Compound & Space group & System & Functional & Result & experiment \\
\hline
Ga2AlAsSb2 & P3m1 & neutral Al vacancy, 24-atom cell & DFT (r2SCAN) & mean outward shift of the defect site's first shell of neighbours -0.241 Å; largest shift of a host atom 0.255 Å & - \\
ordered NbAs$_{0.5}$P$_{0.5}$ & Pc, no. 7 & - & PBE0 & computed band gap 0.00 eV & - \\
Si$_{6}$Sn$_{5}$Ge & P31m, no. 157 & - & DFT (r2SCAN) & formation energy 0.12 eV per atom & - \\
indium phosphide & - & - & DFT-LDA & computed smallest direct gap 0.224 eV & band gap 1.35 eV (300 K) \\
phenacite-type germanium nitride & - & (0001) slab, d$_{slab}$ = 7.8 Å & DFT-LDA & ionization potential 6.27 eV & - \\
PdPtSbSn & P3m1, no. 156 & - & DFT (PBEsol) & formation energy -0.53 eV per atom & - \\
Pd$_{3}$Zn intermetallic & P6$_{3}$/mmc, no. 194 & (0001) slab, d$_{slab}$ = 6.8 Å & DFT (PBEsol) & work function 5.08 eV & - \\
Bi2Te3 & R-3m & sheet, 2 layers & hybrid DFT (HSE06) & computed band gap 0.87 eV & Bi2Te3 (rhombohedral tetradymite, R-3m): band gap 0.14 eV (film, 10 layers, 300 K, ARPES) \\
Cd$_{12}$Se$_{9}$Te$_{2}$S & Cm, no. 8 & - & Stillinger-Weber (force field) & volume 28.4 Å³ per atom & - \\
germanium selenide & - & Va$_\text{Ge}^{×}$ defect in a sheet, 36-atom host supercell & DFT (PBE) & height between the outermost atoms 2.789 Å; mean outward shift of the defect site's first shell of neighbours 0.160 Å; largest shift of a host atom 0.221 Å & - \\
ordered Rb$_{0.5}$K$_{0.5}$Cl & P4/mmm, no. 123 & Ba$_\text{K}$ defect, 1/8 substitution & DFT-LDA & substitution energy 0.79 eV & - \\
manganese disulfide & Pa-3, no. 205 & - & WC & net magnetic moment 0.34 μB per atom & - \\